Computed values

MgCdZnO3 [P3m1], neutral Zn-on-Mg antisite, 24-atom cell, from the pure elements; r²SCAN+rVV10 (remark: doubtful: it includes the strain energy of another functional's geometry); formation energy: 2.9 eV
TaGa2Al intermetallic, (100)-oriented film, ~8 Å thick, outermost Al replaced by In; optB86b-vdW; DOS near E_F (about ±0.2 eV): 0.548 states/eV per atom
fluorite-type cobalt disilicide, Pd_Co, sublattice concentration 1/8; GGA-PBE; substitution energy: 0.7 eV
CaCu5 intermetallic [P6/mmm], neutral V_Cu (8-fold site), 36 atoms/cell; GGA-PBE; mean outward NN displacement Δr around the defect: 0.007 Å; largest displacement of a host atom: 0.053 Å
CdZnTe2, (110) film, about 9 Å thick, with S for the outermost Te; PBE+D3(BJ); CBM depth below vacuum: 4.4 eV
tin silicide SnSi9 [R3m], As_Sn, sublattice concentration 1/4; r²SCAN; calculated widest band gap in the vicinity of the Fermi level: 0.488 eV; calculated gap between the highest occupied and lowest unoccupied levels: 0.000 eV
AlB2In3P3Sb3 [P31m]; PET-OMat-S (machine-learned potential); bulk modulus B_0: 63 GPa
Mg3NiF8 [P2/m], neutral H interstitial, 24-atom cell; r²SCAN; cell spin magnetic moment: 3 μB; largest local magnetic moment (spin contribution): 1.442 μB
MgPb3Se3SnTe2 [Cm]; GGA-PBE; directionally averaged hole effective mass (harmonic mean): 0.196 m_0
indium gallium aluminum oxide In2GaAlO6 [P-6m2], neutral V_O (next to 3 Ga), 30 atoms/cell; GGA-PBEsol; mean outward NN displacement Δr around the defect: -0.107 Å; largest displacement of a host atom: 0.107 Å
(11-20) AlGaPSb surface [R3m], 8.2 Å slab; PET-OMat-S (machine-learned potential); E_surf: 0.5 J m-2
rubidium thallium tin fluoride RbTlSnF6 [P3m1]; HSE; calculated VBM–CBM gap: 6.2 eV
Ge6Hf5Ni3Pt3Zr [Pmm2]; r²SCAN; formation energy per atom: -0.9 eV atom⁻¹
potassium niobium oxide K3NbO8 [I-42m]; r²SCAN; lattice parameter along the a axis: 6.815 Å; cell length c: 7.752 Å [experiment: a = 6.803 Å (powder X-ray diffraction)]
SnSSe [P2/m], sheet, 1 layer; PBE+D3(BJ); CBM depth below vacuum: 5.3 eV
Li3PS2Se2 [Fmm2]; SevenNet-0+D3(BJ) (machine-learned potential); modulus of rigidity (Hill average): 5.90 GPa; E_Hill: 16.52 GPa; highest zone-center phonon frequency of the computed cell: 451.4 cm^-1; mixing energy relative to Li3PS4 and Li3PSe4 in the I-42m structure: 5.453 meV per atom; Poisson's ratio ν_H in the Hill approximation: 0.399; aggregate compressional wave velocity V_P: 3.533 km s⁻¹
zinc-blende mercury telluride; GGA-PBEsol; average volume per atom: 35 Å^3/atom [experiment: volume 34.01 Å³/atom (diffraction)]
BrGe2P [Pmn2_1], 2D form, layer count 1; HSE06@PBE; calculated lowest direct band-gap energy E_dir: 1.744 eV
AgCu3O2 [R-3m]; GGA-PBEsol (remark: doubtful); cell length c: 9.113 Å
VMnN [I41md]; GGA-PBE (remark: doubtful); formation energy per atom: -0.6 eV atom⁻¹
HfZrS2Te2 [Pm]; PBE+D3(BJ); formation energy per atom: -1.3 eV atom⁻¹
(11-20) Ge2Si3Sn surface [P3m1], 6.0 Å thick hydrogen-passivated film; GGA-PBE; CBM depth below vacuum: 3.2 eV
Ba3H6N2Se12Sr [P-6]; r²SCAN; calculated VBM–CBM gap: 0.3 eV
Ge3PbSi2 [P3m1], P_Ge (next to 1 Pb and 3 Si), biaxially strained by +0.75% in the (0001) plane ({111} in cubic notation), substituted fraction 1/12; GGA-PBE; DOS near E_F (about ±0.4 eV): 0.239 states/eV per atom
LaBiO2I2, As substituting for Bi in a sheet, 1 in 4; HSE06@PBE (remark: doubtful); ionisation energy: 7.0 eV
GeHfO6Zn2 [R3]; DFT-LDA (remark: doubtful: it includes the strain energy of another functional's geometry); formation energy per atom: -2.6 eV atom⁻¹
magnesium lead oxide MgPbO2 [P4mm]; rev-vdW-DF2; average volume per atom: 18 Å^3/atom
(11-20) C2SiZr surface [R3m], 9.9 Å slab; SevenNet-l3i5 (machine-learned potential); E_surf: 0.8 J m-2
(111) vacancy-ordered double perovskite cesium hexachlorostannate surface, 6.2 Å slab; GGA-PBE; ionisation energy: 6.8 eV
Gd8O8Se3S [P-3m1]; GGA-PBE; largest local magnetic moment (spin contribution): 6.771 μB; mixing energy relative to Gd2O2Se and Gd2O2S in the P-3m1 structure: 3.461 meV per atom
roquesite (copper indium sulfide), (110) surface plane, 7.9 Å slab; GGA-PBEsol; CBM depth below vacuum: 4.3 eV [experiment: CuInS2 (chalcopyrite, I-42d): electron affinity 4.04 eV]
TiSnSi2O8 [Pm]; SevenNet-0 (machine-learned potential); average volume per atom: 10 Å^3/atom